chalcopyrite MgSiP2 (I-42d); DFT-PBEsol; volume per atom 20.7 Å3/atom [experiment: volume 20.65 Å³/atom (diffraction)]
Ir2Ti (C2/m, #12); hybrid DFT (HSE06); theoretical electronic band gap 0.00 eV
Ge-III; DFT (r2SCAN); optical absorption threshold at 10 per micron 1.343 eV; reflectance R at λ = 589 nm 59.37 %; refractive index at a wavelength of 589 nm 6.150; absorption index k at 589 nm 3.070; refractive index at a wavelength of 193 nm 0.955; absorption index k at 193 nm 2.539 [experiment: Ge (diamond, Fd-3m): refractive index 3.98 (300 K)]
SrLaAu4Sn4 (P4mm), 1 + 1 superlattice; vdW-DF2; D(E) averaged from about 0.4 eV below to about 0.4 eV above E_F 0.410 states/eV per atom
Ni3Ti2 (Cmcm, #63); MACE-MPA-0 (machine-learned potential); θ_D^el 364.2 K
Pd2S (P6_3/mmc, #194); DFT (LDA); E_f -0.25 eV atom⁻¹
NbGeO4 (P-42_1m, #113), 2/2 superlattice; DFT-PBEsol; E_f -2.14 eV atom⁻¹
Sn3Ni2 (P-3m1, #164); WC; theoretical electronic band gap 0.00 eV